Benchmark for KCdCO3F (P-6m2)

Volume: calculated: r2SCAN meta-GGA 14.01 Å³/atom; PET-OMat-S (machine-learned potential) 14.7 Å³/atom; DFT-LDA 13.27 Å³/atom; SevenNet-0+D3(BJ) (machine-learned potential) 14.18 Å³/atom; DFT (PBEsol) 13.95 Å³/atom; revPBE+D3(BJ) 14.54 Å³/atom; SCAN 13.88 Å³/atom; DFT (PBE) 14.56 Å³/atom; BLYP 15.1 Å³/atom; PBEsol+D3(BJ) 13.61 Å³/atom; PET-MAD-S 1.6 (machine-learned potential) 13.93 Å³/atom; r2SCAN+D4 13.88 Å³/atom; SevenNet-l3i5+D3(BJ) (machine-learned potential) 14.32 Å³/atom | experiment: 14.44 Å³/atom (293 K, diffraction)
Band gap: calculated: DFT (PBE) 1.74 eV; r2SCAN meta-GGA 2.62 eV; BLYP 1.59 eV; DFT (PBEsol) 1.87 eV; DFT-LDA 1.83 eV; HSE06@PBE 3.76 eV; revPBE+D3(BJ) 1.92 eV; SCAN 2.55 eV; HSE06 hybrid DFT 3.55 eV; r2SCAN+D4 2.67 eV; PBE0 4.38 eV; GW (G₀W₀@PBE) 3.86 eV; PBEsol+D3(BJ) 1.98 eV; B3LYP 3.83 eV | experiment: 5.46 eV (optical gap, powder, UV-vis diffuse reflectance); 5.11 eV (optical gap, powder, diffuse reflectance)
Highest zone-center phonon (calculated without LO-TO splitting): calculated: r2SCAN meta-GGA 1469 cm⁻¹; DFT (PBE) 1415 cm⁻¹ | experiment: 1432 cm⁻¹ (powder, FTIR absorption in KBr)
Lattice constant c: calculated: r2SCAN meta-GGA 4.436 Å; DFT (PBE) 4.485 Å | experiment: 4.432 Å (293 K, diffraction)
Lattice constant a: calculated: r2SCAN meta-GGA 5.052 Å; DFT (PBE) 5.123 Å | experiment: 5.129 Å (hexagonal KCaCO3F-type, 300 K, powder XRD); 5.132 Å (293 K, diffraction)